DFT results

fluorite-type CoSi2 (space group Fm-3m), -2% biaxial strain in the (001) plane / PET-OMat-S (machine-learned potential) / V/N: 12.7 Å³/atom [experiment: unstrained CoSi2 (Fm-3m): volume = 12.87 Å³/atom (diffraction)]
tetragonal KMgP (space group P4/nmm) / WC / V/N: 24.5 Å³/atom
PbSrNb2O6 (space group P4/mmm) / PBE / V/N: 13.5 Å³/atom
tetragonal S₂Sb₂Te (space group I4₁md) / MACE-MPA-0+D3(BJ) (machine-learned potential) (remark: doubtful: it relaxed to a cell whose proportions differ from the given one's by over 8%) / V/N: 29.3 Å³/atom